compound & space group & case & functional & result & experiment \\
\hline
Cs8Co5O14 & P321 & - & r2SCAN+U & theoretical density 3.66 g/cm3; formation energy with respect to competing phases 151 meV per atom & - \\
CsRh$_3$PbSe$_2$ & R$\bar{3}$m, No. 166 & - & r2SCAN meta-GGA & formation enthalpy -0.39 eV/atom & - \\
V$_3$CAs & Pnma, No. 62 & - & r2SCAN meta-GGA & theoretical density 6.61 g/cm3; formation energy with respect to competing phases 103 meV per atom; E$_{coh}$ per atom 5.42 eV/atom; density of states at the Fermi level 0.71 per eV per atom & - \\
NaLi3SrP2 & R3m & - & r2SCAN meta-GGA & theoretical density 2.34 g/cm3; formation energy with respect to competing phases 24 meV per atom; E$_{coh}$ per atom 2.93 eV/atom & - \\
BaAg$_2$SnSe$_4$ & I222, No. 23 & - & HSEsol & atomic volume 27.5 Å³/atom & volume = 27.81 Å³/atom (298 K, diffraction) \\
Sc$_3$TiFe$_2$Si$_4$ & Cm, No. 8 & - & DFT (PBE) & net magnetic moment μ 0.00 Bohr magnetons per atom & - \\
BiSiTe$_3$ & R$\bar{3}$, No. 148 & - & r2SCAN+D4 & theoretical density 6.05 g/cm3; formation energy with respect to competing phases -52 meV per atom & - \\
NbMo$_2$B$_6$ & P6/mmm, No. 191 & - & r2SCAN meta-GGA & net magnetic moment μ 0.00 Bohr magnetons per atom & - \\
Cr$_2$VWO$_8$ & Imm2, No. 44 & - & r2SCAN+U & ferromagnetic stabilization energy relative to the lowest competing magnetic order 10 meV per magnetic atom & - \\
Rb$_2$PdBr$_4$ & C2/m, No. 12 & - & r2SCAN meta-GGA & atomic volume 36.8 Å³/atom & - \\
Na$_8$Ta$_2$S$_9$ & P$\bar{1}$, No. 2 & spin-paired calculation & r2SCAN meta-GGA & atomic volume 25.5 Å³/atom & - \\
MoCo2Be20 & Fd-3m & - & r2SCAN meta-GGA & compression modulus 150 GPa & - \\
Mg$_2$TiO$_3$(TeO$_3$) & P$\bar{3}$, No. 147 & - & r2SCAN+rVV10 & G 41 GPa; elastic modulus 101 GPa & - \\
Ba$_2$YInSe$_5$ & Cmc2$_1$, No. 36 & - & r2SCAN+rVV10 & atomic volume 29.7 Å³/atom & volume = 29.37 Å³/atom (153 K, diffraction) \\
Co3SnGeS2 & R-3m & - & r2SCAN meta-GGA & G 65 GPa; elastic modulus 165 GPa & - \\
BaSO$_4$ & P$\bar{1}$, No. 2 & - & r2SCAN meta-GGA & net magnetic moment μ 0.00 Bohr magnetons per atom & - \\
NaBaFe2O6 & P4/mmm & - & r2SCAN meta-GGA & theoretical density 5.46 g/cm3; formation energy with respect to competing phases 133 meV per atom; E$_{coh}$ per atom 4.70 eV/atom; density of states at the Fermi level 0.29 per eV per atom & - \\
Li$_4$(BF$_4$)$_3$F & R3, No. 146 & - & DFT (PBE) & G 9.4 GPa; elastic modulus 23 GPa & - \\
anatase HfO2 & I41/amd & - & r2SCANh & calculated direct gap E$_g$^dir 6.19 eV; theoretical density 8.35 g/cm3 & HfO2 (phase not stated): smallest direct gap = 5.9 eV; HfO2 (tetragonal, P42/nmc): density = 10010 kg/m³ \\
PbHg$_2$F$_6$ & I4/mmm, No. 139 & - & r2SCAN+rVV10 & calculated E$_g$ 1.61 eV & - \\
Zr$_2$Ir$_2$PbBi & P$\bar{4}$m2, No. 115 & - & r2SCAN meta-GGA & atomic volume 22.3 Å³/atom & - \\
KFe$_2$F$_7$ & Immm, No. 71 & - & DFT (PBE) & atomic volume 15.3 Å³/atom & - \\
V$_2$SI$_2$ & I4/mmm, No. 139 & - & r2SCAN+rVV10 & atomic volume 27.1 Å³/atom & - \\
UMoTcSb & F$\bar{4}$3m, No. 216 & - & DFT (PBE) & formation enthalpy 0.09 eV/atom & - \\
BP4S3Br3 & P21/m & - & r2SCAN+D4 & net magnetic moment μ 0.00 Bohr magnetons per atom & - \\
O3-LiCrO$_2$ & - & - & r2SCAN linear response & θ$_{CW}$ (linear response) -359 K & Curie-Weiss temperature = -700 K \\
MgFeV$_2$O$_8$ & P$\bar{1}$, No. 2 & - & r2SCAN+U & atomic volume 11.8 Å³/atom & - \\
Ba2AuBi & I4/mmm & - & HSE06 hybrid DFT & calculated E$_g$ 0.42 eV & - \\
Eu$_2$YBe$_2$Si$_4$ & P$\bar{3}$m1, No. 164 & - & r2SCAN meta-GGA & theoretical density 4.99 g/cm3; E$_{coh}$ per atom 4.44 eV/atom; density of states at the Fermi level 0.48 per eV per atom & - \\
o'-P$_2$O$_5$ & Pnma, No. 62 & - & r2SCAN+rVV10 & atomic volume 11.3 Å³/atom & volume = 11.50 Å³/atom (233 K, diffraction) \\
szomolnokite (FeSO$_4$·H$_2$O) & - & element: Fe & r2SCAN+U+V (U and V by linear response) & r2SCAN+U+V max. site moment 3.51 μB & - \\
AgGaP$_2$Se$_6$ & P$\bar{3}$1c, No. 163 & - & r2SCAN+D4 & energy required to release solid Se 0.16 eV/atom & - \\